Calculated properties

Q: What does DFT (PBE) give for KScZr2O6 (Pmm2)?
A: The formation energy is -3.04 eV per atom.

Task: estimate the r2SCAN meta-GGA result for WVO$_4$ (tungsten vanadium oxide) (#65).
Answer: density of states within about 0.2 eV of the Fermi level 0.285 states/eV per atom, spin polarisation near the Fermi level 74.60 % and largest spin moment on one atom 1.762 μB

Q: What does DFT (PBE) give for InGaAsSb (#119)?
A: The formation energy is -0.17 eV per atom.

Q: What does PBEsol+SOC give for a 2D form of InNbS$_3$ (indium niobium sulfide) (-0.75% biaxial strain in its plane) (remark: doubtful)?
A: The work function is 4.34 eV.

When ZnTe (P63mc) is measured, the band gap is 2.3 eV (nanostructure, micro-photoluminescence of single nanowires at room temperature).
Q: What does r2SCAN meta-GGA give for wurtzite ZnTe (P63mc)?
A: The computed band gap is 1.84 eV.

Q: What does DFT (PBEsol) give for ZrTi$_3$Si$_3$Ge (#6) (-3% biaxial strain in the (001) plane)?
A: The lattice constant a is 4.939 Å, the lattice constant b is 3.531 Å, the lattice constant c is 7.305 Å, the density is 5.407 g/cm³, the mean distance to the nearest neighbour is 2.464 Å and the shortest distance from Zr to its first shell of neighbours is 2.569 Å.

Q: What does MACE-MPA-0 (machine-learned potential) give for intermetallic LaPdInGa (#65)?
A: The volume is 23.5 Å³ per atom.

Q: What does r2SCAN meta-GGA give for intermetallic IrCu$_2$Al$_3$ (#65) (+2.4% biaxial strain in the (001) plane)?
A: The density of states within about 0.2 eV of the Fermi level is 0.254 states/eV per atom, the energy relative to the unstrained cell is 9.158 meV/atom and the mean in-plane stress, positive in tension is 4.744 GPa.

Task: estimate the DFT (PBEsol) result for C14 ZrMn$_2$ (#194) (spins ferromagnetic).
Answer: density of states within about 0.4 eV of the Fermi level 1.271 states/eV per atom, spin polarisation near the Fermi level 13.73 % and largest spin moment on one atom 0.875 μB

Q: What does PET-OMat-S (machine-learned potential) give for intermetallic Co$_5$Pt$_3$Ni$_2$ (#123)?
A: The volume is 12.4 Å³ per atom.

Task: estimate the DFT (PBEsol) result for Zr$_4$Ti$_3$N$_7$ (zirconium titanium nitride) (#12) (+1% biaxial strain in the (001) plane).
Answer: volume 10.9 Å³ per atom

Task: estimate the DFT (PBE) result for Al3PAs2 (Imm2).
Answer: computed smallest direct gap 1.618 eV

Q: What does DFT (PBE) give for TaWC$_2$ (tantalum tungsten carbide) (#123) (+2.4% biaxial strain in the (100) plane)?
A: The density of states within about 0.2 eV of the Fermi level is 0.435 states/eV per atom, the mean Fermi velocity is 7.699 10⁵ m/s and the mean in-plane stress, positive in tension is 14.38 GPa.

Q: What does HSE06@PBE give for K$_2$TaSbO$_6$ (#123)?
A: The computed smallest direct gap is 3.135 eV.

Task: estimate the DFT (PBEsol) result for TiVO$_4$ (titanium vanadium oxide) (#65) (-2.4% biaxial strain in the (100) plane).
Answer: longest distance from V to its first shell of neighbours 1.938 Å and strain normal to the (100) plane 0.889 %

Q: What does DFT-LDA give for YAl$_2$BN$_4$ (#156)?
A: The computed smallest direct gap is 1.988 eV.

Q: What does PET-MAD-S 1.6 (machine-learned potential) give for magnesium selenate (#63) (-1.5% biaxial strain in the (001) plane)?
A: The energy relative to the unstrained cell is 3.122 meV/atom and the mean in-plane stress, positive in tension is -2.775 GPa.

Task: estimate the DFT (PBE) result for intermetallic LiPrTl$_2$ (#166) (-2.4% biaxial strain in the (10-10) plane).
Answer: magnetic moment 0.00 μB per atom

Task: estimate the EAM (force field) result for intermetallic Fe$_6$CoNi (#38).
Answer: shear modulus (Hill average) 68.88 GPa, Young's modulus (Hill average) 181.8 GPa, Poisson's ratio (Hill average) 0.320, longitudinal speed of sound in a polycrystal 5.668 km/s, transverse speed of sound in a polycrystal 2.917 km/s and elastic Debye temperature 429.5 K

Task: estimate the PET-OMat-S (machine-learned potential) result for Si$_2$CGe (#156) (-2.4% uniaxial strain along [0001]) (remark: without LO-TO splitting).
Answer: highest zone-center phonon 727 cm⁻¹

Q: What does r2SCAN meta-GGA give for intermetallic MnPdCo$_2$ (#99)?
A: The magnetic moment is 1.89 μB per atom.

In experiments on unstrained Bi2Se3 (tetradymite, R-3m), the band gap is 0.27 eV (298 K).
Q: What does r2SCAN+rVV10 give for rhombohedral dibismuth triselenide (#166) (+3% biaxial strain in the (0001) plane, other dimensions held)?
A: The computed smallest direct gap is 0.366 eV.

Q: What does PET-OMat-S (machine-learned potential) give for a sheet of PbS (remark: without LO-TO splitting)?
A: The highest zone-center phonon is 263 cm⁻¹.

Task: estimate the DFT (PBE) result for indium(II) telluride (#194) (remark: doubtful: it includes the strain energy of another functional's geometry).
Answer: energy relative to the I4/mcm structure 55.83 meV/atom